[HSE06] Ag2Al8Ni2RuW3 [Fmmm, #69]: density of states within about 0.4 eV of the Fermi level = 0.323 states/eV per atom, shear modulus (Hill average) = 72.59 GPa, Young's modulus (Hill average) = 189.4 GPa, Poisson's ratio (Hill average) = 0.304, longitudinal speed of sound in a polycrystal = 5.453 km/s, transverse speed of sound in a polycrystal = 2.892 km/s
[HSE06] CaMn2O3 [Cmmm]: volume = 13.2 Å³ per atom
[PBEsol] Ba2MnS3 [Pnma, #62] (remark: not the ground state): volume = 26.0 Å³ per atom; vs expt.: volume = 27.66 Å³/atom (293 K, diffraction)
[PET-OMAD-S (machine-learned potential)] TiRh [Pmma]: bulk modulus = 187 GPa
[OFR2] MnPt2Sn [Fm-3m, #225]: volume = 16.2 Å³ per atom
[evGW@r2SCAN] PtSi2O4 [P21/c]: calculated band gap = 3.01 eV
[PBEsol] CdSe3Zn2 [P3m1, #156]: volume = 24.3 Å³ per atom
[PBEsol] 2H-copper(I) aluminate: volume = 10.0 Å³ per atom; vs expt.: volume = 9.99 Å³/atom (diffraction)